Al3NPSb (P3m1)
functional: HISS
theoretical band gap E_g: 0.0 eV

Cs2AgI (P4/mmm)
functional: DFT-PBEsol
remark: doubtful
electron effective mass: 0.30 m₀

LiScRhSb (F-43m)
functional: DFT-HSE06
electron effective mass: 0.41 m₀

Rh3Sn (Pm-3m)
functional: DFT-r2SCAN
ρ(300 K): 21 μΩ cm

Cd8S6TeSe (Pm)
functional: r²SCAN+D3(BJ)-ATM
formation energy per atom: -0.8 eV/atom

Ca2OTe (I-42d), with the lattice vectors of Cd2OTe
functional: DFT-r2SCAN
lowest optical-branch frequency at the BZ center (negative for an imaginary mode): -51.30 1/cm

MgLa2SiO6 (I4/m), (001) plane strained biaxially by +2.4%, remaining dimensions unchanged
functional: DD-r²SCANH+SOC
theoretical smallest direct gap: 6.010 eV

Ga2Al2As3Bi (Fmm2)
functional: DFT-PBEsol
volume: 25 Å^3/atom

HgGaS2 (I4/mcm), with the lattice vectors of InGaS2
functional: DFT-HSE06
theoretical band gap E_g: 0.0 eV

MnCo5Pt2 (I4/mmm)
functional: DFT-HSE06
formation energy per atom: -0.5 eV/atom

Ta2PdSb3 (P-4m2)
functional: DFT-HSE06
elastic modulus C33: 248.0 GPa
elastic modulus C44: 58.59 GPa
isotropic Poisson ratio (VRH): 0.319
v_L (polycrystal): 4.455 km/s
polycrystalline transverse sound velocity: 2.299 km/s
Debye temperature Θ_D from the average sound velocity: 281.9 K

NiCu (I4_1/amd), with the lattice vectors of AuCu
functional: DFT (LDA)
DOS within ~0.2 eV of E_F: 1.696 states/eV per atom
mean Fermi speed: 1.653 10⁵ m/s
electron spin polarization in an energy window around E_F: -66.21 %
largest on-site spin moment: 0.409 Bohr magnetons

Co2Ni2GePb (P4mm)
functional: DFT-PBEsol
DOS within ~0.2 eV of E_F: 1.121 states/eV per atom
electron spin polarization in an energy window around E_F: -59.69 %
largest on-site spin moment: 1.003 Bohr magnetons

HfAg2 (P4/nmm), under 5 GPa pressure
functional: TM
volume: 18 Å^3/atom

CaRhSn (P4/nmm)
functional: HSE12s
remark: without LO-TO splitting
highest-frequency Γ mode without LO–TO splitting: 211 1/cm

TiSnO4 (I-4m2)
functional: RPA@r²SCAN
formation energy per atom: -2.5 eV/atom

Be2CuInTe4 (I-42m)
functional: DFT-r2SCAN
formation energy per atom: -0.4 eV/atom

chalcopyrite ZnSnAs2 (I-42d)
functional: DFT-PBEsol
lowest optical-branch frequency at the BZ center (negative for an imaginary mode): 59.17 1/cm

Sr4OSe3 (P4/mmm)
functional: DFT-PBEsol
formation energy per atom: -2.1 eV/atom

1T-TaS2
functional: rVV10
remark: without LO-TO splitting
highest-frequency Γ mode without LO–TO splitting: 360 1/cm
lab value: TaS2 (2H, P63/mmc): highest zone-centre phonon = 404 cm⁻¹ (single crystal, 300 K, Raman spectroscopy)

LaBiRuAlO6 (R3), at 12 GPa
functional: DFT-PBEsol
DOS within ~0.2 eV of E_F: 0.423 states/eV per atom
electron spin polarization in an energy window around E_F: -79.01 %
largest on-site spin moment: 0.586 Bohr magnetons

W2NiAl3 (R-3m), -4.5% uniaxial deformation along [0001], cell otherwise fixed
functional: DFT-r2SCAN
DOS within ~0.2 eV of E_F: 0.365 states/eV per atom
strain energy: 46.06 meV per atom
σ (uniaxial, tension positive): -25.37 GPa

Cd4Zn2Se3STe2 (C2)
functional: evGW@r²SCAN
theoretical band gap E_g: 1.7 eV

RbNa2TaSe4 (I-42m)
functional: revPBE0
theoretical band gap E_g: 3.6 eV